First-principles data

Crystal; Space group; System; Method; Remark; Result; expt.
gallium telluride; #160; -; vdW-DF3-opt2; without spin-orbit coupling; computed bandgap energy 0.1 eV; GaTe (layered, C2/m): band gap = 1.8 eV (0 K)
GeO4Ti; #109; -; HSE06; -; computed bandgap energy 3.2 eV; -
AuLaO3; #57; -; a photodiode's simulation (drift-diffusion, with HSE06's gap and AMSET on r2SCAN's bands); -; "photodetector bandwidth 0.59 GHz; bandwidth-efficiency product 0.59 GHz; J_sat 79.0 A/cm²; quantum efficiency at a wavelength of 266 nm 100 %"; -
pyrite-type CdS2; -; -; HSE06; -; computed bandgap energy 2.2 eV; -
BFeSi; #63; -; r2SCAN; -; "max. atomic moment 2.49 μB; magnetization 0.96 T; unsigned degree of spin polarisation at E_F 28 %; ferromagnetic stabilization energy relative to the lowest competing magnetic order 86 meV per magnetic atom"; -
N10Sc5Zr4; #12; -; r2SCAN; -; "spectral width of the transparent region above the lowest plasmon frequency 0.83 eV; width of the hyperbolic energy window 0.00 eV; metric chroma (C*) 5; lightness L* 61; a* -3; b* color value (+ yellow, − blue) -4"; -
AuNa2Sb; #63; -; AMSET without the carriers' screening of phonons (r2SCAN's bands fitted to HSE06's, with spin-orbit coupling); -; "polar optical phonon (POP) fraction of intrinsic electron scattering at 600 K 95 %; n-type power factor anisotropy at 600 K (AMSET, best-axis peak over worst-axis value at the same doping) 6.9; n-type PF_max at 600 K (AMSET, best axis) 37.1 μW/(cm K²); σ (AMSET, n_e = 10¹⁹ cm⁻³, T = 600 K) 114 S/cm; electron mobility at n = 10¹⁹ cm⁻³ and 600 K (AMSET) 71 cm²/(V s)"; -
ordered Mg0.5Zn0.5O; #156; temperature: 300; Boltzmann equation in PBEsol; -; "average lattice thermal conductivity at room temperature from the Boltzmann transport equation (PBEsol) 41.89 W/(m K); smallest principal value of the PBEsol BTE lattice thermal conductivity tensor at room temperature 32.31 W/(m K); max/min anisotropy ratio of κ_lat at room temperature from Boltzmann transport calculations using the PBEsol functional 1.44; average fractional linewidth Γ/ω at room temperature from the phonon BTE with PBEsol force constants 0.90 %; relative contribution of phonon coherences to the lattice thermal conductivity at room temperature (BTE, PBEsol) 0.00 %"; -
BaGdP2Pd2; #194; -; Meep, on r2SCAN; -; "dense-line contrast of the mask 97.6 %; mask ΔBF between two pitches 6.4 nm"; -
Au4MnPd15; #123; -; r2SCAN; -; mean atomic volume 15 Å³ per atom; -
wakefieldite (yttrium orthovanadate); -; -; DD-RSH-CAM with spin-orbit coupling; -; computed bandgap energy 6.1 eV; band gap = 3.8 eV (zircon, single crystal, optical absorption and reflectance)
NiPV(001) surface; #62; -; r2SCAN; -; surface energy 2.1 J m⁻²; -
HgLi2SiTe4; #121; -; HSE06; -; computed minimum direct band gap 1.62 eV; -
Ag8Se; I4/mmm; (110) surface; r2SCAN+rVV10; -; surface energy 1.0 J m⁻²; -
GeS2Sc3; #71; -; r2SCAN; -; magnetic moment 0.0 Bohr magnetons per atom; -
CGe3V5; #193; -; r2SCAN; -; "crystal density 7.04 g/cc; E_compound − E_competing phases 21 meV atom⁻¹; atomization energy per atom 5.20 eV per atom; total density of states (TDOS) at E_F 0.60 per eV per atom"; -
PrSbTe; #129; -; r2SCAN; -; mean atomic volume 31 Å³ per atom; -
MgMnF5; P-1; -; r2SCAN+U; without LO-TO splitting; highest Γ-point phonon frequency 661 cm^-1; -
GeHf3O8; #121; -; a photodiode's simulation (drift-diffusion, with HSE06's gap and AMSET on r2SCAN's bands); for evenly absorbed light, since the calculation absorbs none; "photodetector bandwidth 0.50 GHz; J_sat 318.7 A/cm²"; -
Ca3Se4Y; #65; -; r2SCAN+rVV10; -; "crystal density 4.36 g/cc; E_compound − E_competing phases 13 meV atom⁻¹; atomization energy per atom 4.97 eV per atom; total density of states (TDOS) at E_F 0.24 per eV per atom"; -
Ni3Si2Y; #12; -; r2SCAN; -; mean atomic volume 14 Å³ per atom; -
O4Sn2Ti; #135; temperature: 300; HSE06; -; c-axis lattice thermal conductivity at room temperature from the Boltzmann transport equation with HSE06 4.55 W/(m K); -
Ga5S21Y9; #146; -; Boltzmann equation in r2SCAN; -; "fractional contribution of intermode tunnelling to κ_ph at room temperature from the phonon Boltzmann equation in r2SCAN 66.44 %; highest-to-lowest directional ratio of lattice thermal conductivity κ_l at room temperature obtained by solving the BTE with r2SCAN force constants 1.00; smallest principal value of the lattice thermal conductivity tensor at room temperature from the Boltzmann transport equation with r²SCAN 0.59 W/(m K); average phonon linewidth-to-frequency ratio at room temperature from the Boltzmann transport equation with r2SCAN 4.67 %; isotropic average of the lattice thermal conductivity at room temperature at the r2SCAN level 0.59 W/(m K)"; -
La2Ni2Te; P-6m2; (0001) surface, no spin; r2SCAN+rVV10; -; vacuum work function 4.8 eV; -